| crystal | symmetry | observed | method | result |
|---|---|---|---|---|
| Ca2TaN3 | C2/m | - | DFT (LDA) | mass density 6.84 g/cm3 |
| La2BeO4 | Pnma | - | r2SCAN, of the electrons alone, at long wavelengths | index of refraction 1.933; double refraction 0.011 |
| K2YScO4 | C2/m | - | DFT (r2SCAN) | mean atomic volume 14.8 Å³ per atom |
| YSnSbO6 | P21/c | - | hybrid DFT (HSE06) | mean atomic volume 12.4 Å³ per atom |
| CaIr2Si2 | I4/mmm | - | phonons alone in r2SCAN, at 300 K | electron mean free path at room temperature 15.8 nm |
| ZrW2O8 | P-3m1 | ZrW2O8 (P213): highest zone-centre phonon = 1030 cm⁻¹ (powder, 298 K, Raman) | DFT (r2SCAN) | maximum phonon frequency ω_max at the Gamma point (no NAC) 1047 cm^-1; dominant Raman peak position (700–1400 cm⁻¹ window) 784 cm^-1; differential Raman cross-section per unit volume of the most intense peak between 700 and 1400 cm⁻¹ 425.1 10⁻⁹ per cm and steradian; total Raman efficiency S_tot in the 700–1400 cm⁻¹ window without LO lines 617.6 10⁻⁹ per cm and steradian; Raman area ratio A_peak/A_total (strongest peak within 700–1400 cm⁻¹ over full spectrum) 49 % |
| La2O2(CN2) | Fmm2 | - | at 0 K, r2SCAN | max. clamped EO coefficient rij 5.06 pm/V; clamped Pockels figure of merit n³r maximised over direction 56.9 pm/V; largest clamped electro-optic figure of merit n³r/ε with ε along the field 3.30 pm/V |
| Pd2ZrTe2 | I-42d | - | hybrid DFT (HSE06) | calculated direct gap Eg^dir 0.88 eV |